First-principles data

DFT-PBEsol predicts that Hf_Ta in ordered Ta₀.₅Nb₀.₅Co₃ (#123) (1 out of 4) has a unit cell dimension a of 5.079 Å, a length of lattice vector c of 3.591 Å, a mean dopant-site bond length (CN = 12) of 2.570 Å and a volume change per atom of 0.526 %.
DFT-PBEsol gives a film with its surfaces parallel to the (10-10) planes of CdSe (cadmium(II) selenide) (thickness ≈ 15 Å) a unit cell dimension a of 4.308 Å, a b-axis length of 7.031 Å, an average nearest-neighbor distance of 2.602 Å and a thickness d from the bottommost to the topmost atom of 12.95 Å.
DFT (r2SCAN) predicts that InScYN₃ (#12) has a unit cell dimension a of 10.43 Å, a b-axis length of 4.723 Å, a length of lattice vector c of 6.680 Å and a lattice parameter β (conventional cell) of 108.6 degrees.
DFT (r2SCAN) predicts that a vanadium substitutional on hafnium in Zr₂TiHfO₈ (#121) (1 out of 5) has a unit cell dimension a of 5.023 Å, a length of lattice vector c of 10.35 Å, a mean dopant-site bond length (CN = 8) of 2.106 Å and a volume change per atom of -1.242 %.
DFT (r2SCAN) gives fcc lanthanum metal a unit cell dimension a of 5.275 Å. Experimentally, it has a = 5.296 Å (β fcc, phase stable above 330 C).
DFT-PBEsol predicts that W_Cr in CrTi₂N₃ (#164) (1 out of 4) has a unit cell dimension a of 2.964 Å, a length of lattice vector c of 7.205 Å, a mean dopant-site bond length (CN = 6) of 2.101 Å and a volume change per atom of 1.628 %.
DFT-PBEsol predicts that HgPb₃SeTe₃ (#38) has a unit cell dimension a of 4.532 Å, a b-axis length of 12.12 Å, a length of lattice vector c of 9.267 Å, a crystal density of 8.377 g/cm3, an average nearest-neighbor distance of 2.900 Å and a mean bond length at the Pb site for 2-fold coordination of 2.990 Å.
PBE+D3(BJ) predicts that Bi_Mo (next to 2 Se and 4 Te) in MoSeTe (#51) (1 out of 8) has a unit cell dimension a of 13.45 Å, a b-axis length of 3.376 Å, a length of lattice vector c of 6.044 Å, a mean dopant-site bond length (CN = 6) of 2.929 Å and a volume change per atom of 4.428 %.
DFT-PBE gives Sn₃Cd₂O₈ (#12) a unit cell dimension a of 10.99 Å, a b-axis length of 6.393 Å and a length of lattice vector c of 5.486 Å.
rev-vdW-DF2 gives Mg substituting for Sb (site 1 of 3) in BiSb3Se6 (Cm) (1 in 9) a unit cell dimension a of 7.026 Å, a b-axis length of 4.070 Å, a length of lattice vector c of 19.10 Å, a mean dopant-site bond length (CN = 6) of 2.804 Å and a volume change per atom of -1.575 %.
DFT-PBE gives Al₂Sc₂YN₅ (#12) a unit cell dimension a of 10.38 Å, a b-axis length of 3.113 Å and a length of lattice vector c of 7.732 Å.
DFT-PBEsol predicts that Sb_Mg in spinel Rh₂MgO₄ (#227) (1 out of 4) has a unit cell dimension a of 8.665 Å, a mean dopant-site bond length (CN = 4) of 2.147 Å and a volume change per atom of 3.628 %.
DFT (r2SCAN) predicts that Zn₂MgSe₃ (#156) has a unit cell dimension a of 4.066 Å and a length of lattice vector c of 9.990 Å.
DFT (LDA) gives AlBiLaScO₆ (#146) a unit cell dimension a of 5.486 Å and a length of lattice vector c of 13.50 Å.
DFT-PBE gives Ga_Pb in PbSiGe₂ (#160) (14.3% Ga doping) a unit cell dimension a of 4.180 Å, a length of lattice vector c of 21.00 Å, a mean dopant-site bond length (CN = 4) of 2.484 Å and a volume change per atom of -2.743 %.
PBE+D3(BJ) gives S substituting for Se (next to 1 As and 2 Hg) in Hg3AsSe4I (P63mc) (1 in 16) a unit cell dimension a of 7.779 Å, a length of lattice vector c of 9.771 Å, a mean dopant-site bond length (CN = 3) of 2.505 Å and a volume change per atom of -0.416 %.
DFT-PBEsol predicts that rock-salt InSe (Fm-3m) has a unit cell dimension a of 5.804 Å, a crystal density of 6.582 g/cm3, an average nearest-neighbor distance of 2.902 Å and a mean bond length at the Se site for 6-fold coordination of 2.902 Å. As measured, InSe (phase not stated) has a density of 5.55 g/cm³.
DFT-PBE gives ordered Mg₀.₇₅Zn₀.₂₅O (#166) a unit cell dimension a of 3.024 Å, a length of lattice vector c of 29.56 Å, a crystal density of 4.304 g/cm3, an average nearest-neighbor distance of 2.129 Å and a shortest interatomic contact of 2.117 Å.
DFT-PBEsol gives Sn_Al in D03 triiron aluminide (12.5% Sn doping) a unit cell dimension a of 5.715 Å, a mean dopant-site bond length (CN = 8) of 2.540 Å and a volume change per atom of 1.513 %.
DFT (LDA) gives a nanosheet of GeP (germanium monophosphide) a unit cell dimension a of 3.581 Å, a b-axis length of 20.96 Å and a thickness d from the bottommost to the topmost atom of 4.901 Å.
DFT-PBE predicts that Ti₂PbSrO₆ (#123) has a unit cell dimension a of 3.950 Å, a length of lattice vector c of 7.908 Å, a crystal density of 6.547 g/cm3, an average nearest-neighbor distance of 2.134 Å and a mean bond length at the Sr site for 12-fold coordination of 2.774 Å.
DFT-PBE predicts that S_N (site 1 of 2) in beta-trisilicon tetranitride (#176) (1 out of 16) has a unit cell dimension a of 7.843 Å, a length of lattice vector c of 2.961 Å, a mean dopant-site bond length (CN = 3) of 2.158 Å and a volume change per atom of 4.687 %.
DFT-PBE predicts that AlSb (aluminium antimonide) (#119) has a unit cell dimension a of 4.409 Å, a length of lattice vector c of 6.227 Å, a crystal density of 4.081 g/cm3, an average nearest-neighbor distance of 2.699 Å and a mean bond length at the Al site for 4-fold coordination of 2.699 Å. Experimentally, AlSb (sphalerite, F-43m) has a density of 4.218 g/cm³.
DFT-PBEsol predicts that S_Cl in LiCl (lithium chloride) (#71) (+1.5% biaxial strain in the (110) plane, 1/27 doping) has a unit cell dimension a of 3.548 Å, a b-axis length of 3.632 Å, a length of lattice vector c of 5.137 Å, a mean dopant-site bond length (CN = 6) of 2.561 Å and a volume change per atom of -0.392 %.
DFT-PBE predicts that P_C (next to 3 Si and 1 Ta) in TaSiC₂ (#160) (1 out of 14) has a unit cell dimension a of 3.238 Å, a length of lattice vector c of 16.95 Å, a mean dopant-site bond length (CN = 4) of 2.308 Å and a volume change per atom of 3.158 %.
DFT-PBE predicts that cinnabar mercury(II) telluride (remark: doubtful) has a unit cell dimension a of 4.694 Å.
DFT-PBE gives Si substituting for Ga in GaAlP2 (R3m) (25% Si) a unit cell dimension a of 3.878 Å, a length of lattice vector c of 18.98 Å, a mean dopant-site bond length (CN = 4) of 2.328 Å and a volume change per atom of -1.286 %.
DFT-PBE gives Cu₂Li₃O₄ (#12) a unit cell dimension a of 10.30 Å, a b-axis length of 2.773 Å, a length of lattice vector c of 7.340 Å and a lattice parameter β (conventional cell) of 113.0 degrees. Measurements on it find a = 9.946, b = 2.778, c = 7.26 Å (powder, diffraction, on the paper's own axes).
DFT (r2SCAN) gives B_Si (site 1 of 2) in SnMg₄GeSi₂N₈ (#1) (1 out of 4) a unit cell dimension a of 5.108 Å, a b-axis length of 5.466 Å, a length of lattice vector c of 6.558 Å, a mean dopant-site bond length (CN = 4) of 1.619 Å and a volume change per atom of -1.746 %.
DFT (r2SCAN) gives Hg₂Cd₂SeTe₃ (#160) a unit cell dimension a of 4.582 Å and a length of lattice vector c of 44.67 Å.
r2SCAN+D3(BJ) predicts that Zr_Bi in BiAgSCl₂ (#63) (1 out of 6) has a unit cell dimension a of 3.990 Å, a b-axis length of 13.48 Å, a length of lattice vector c of 8.672 Å, a mean dopant-site bond length (CN = 8) of 2.712 Å and a volume change per atom of -1.741 %.
DFT-PBEsol gives ZnInGaO4 (R3m) a unit cell dimension a of 3.315 Å and a length of lattice vector c of 25.75 Å.